Simulation summary

Crystal, Symmetry, System, Theory, Remark, Highest zone-center phonon frequency [cm⁻¹], experiment
tetragonal La₂FeVO₆, "P4/mmm, #123", -, MACE-MPA-0 (machine-learned potential), without LO-TO splitting, 590, -
wurtzite InN, "P6₃mc, #186", -, PBEsol+D3(BJ), without LO-TO splitting, 560, "InN (F-43m): highest zone-centre phonon = 457 cm⁻¹ (film, Raman scattering)"
ZnSnO2, P4mm, -, LDA, without LO-TO splitting, 557, -
cooperite (PtS), -, +1% (001) biaxial strain, PBEsol, without LO-TO splitting, 473, -
CaGa2, P63/mmc, +2% biaxial strain in the (0001) plane, r2SCAN, without LO-TO splitting, 237, -
cubic CsBr, "Fm3̄m, #225", constrained to the CsCl lattice, PBEsol, without LO-TO splitting, 98, unstrained CsBr (Pm-3m): highest zone-centre phonon = 76.39 cm⁻¹ (measured phonon dispersion)
LaCuOSe, P4/nmm, +1% biaxial strain in the (001) plane, PBE, without LO-TO splitting, 414, -
trigonal Al₂InGa₃As₆, "P31m, #157", "under biaxial strain of +1.6% in the (0001) plane, other dimensions fixed", MACE-MPA-0 (machine-learned potential), without LO-TO splitting, 320, -
trigonal AlBN₂, "P3m1, #156", -, PBE, without LO-TO splitting, 1015, -
trigonal HgBeS₂, "P3m1, #156", -, LDA, doubtful; without LO-TO splitting, 607, -
tetragonal GeScSbS₄, "I4̄m2, #119", -, MACE-MPA-0 (machine-learned potential), without LO-TO splitting, 263, -
spinel Y₂CdS₄, "Fd3̄m, #227", +3% (001) biaxial strain, r2SCAN, without LO-TO splitting, 323, -
cubic TiWNi₄, "F4̄3m, #216", -, PET-OMat-S (machine-learned potential), without LO-TO splitting, 414, -
wurtzite CdO, "P6₃mc, #186", "under biaxial strain of +3% in the (112̄0) plane, other dimensions fixed", PBEsol, without LO-TO splitting, 409, "unstrained CdO (rocksalt, Fm-3m): highest zone-centre phonon = 262 cm⁻¹ (infrared measurements)"
2H-SnS₂, "P3̄m1, #164", +2% (0001) biaxial strain, PBEsol+D3(BJ), without LO-TO splitting, 321, "unstrained SnS2 (P-3m1): highest zone-centre phonon = 339 cm⁻¹ (single crystal, room-temperature far-infrared reflectivity)"
ilmenite-type LiAsO₃, -, "under biaxial strain of +1.6% in the (0001) plane, other dimensions fixed", PBEsol, without LO-TO splitting, 698, -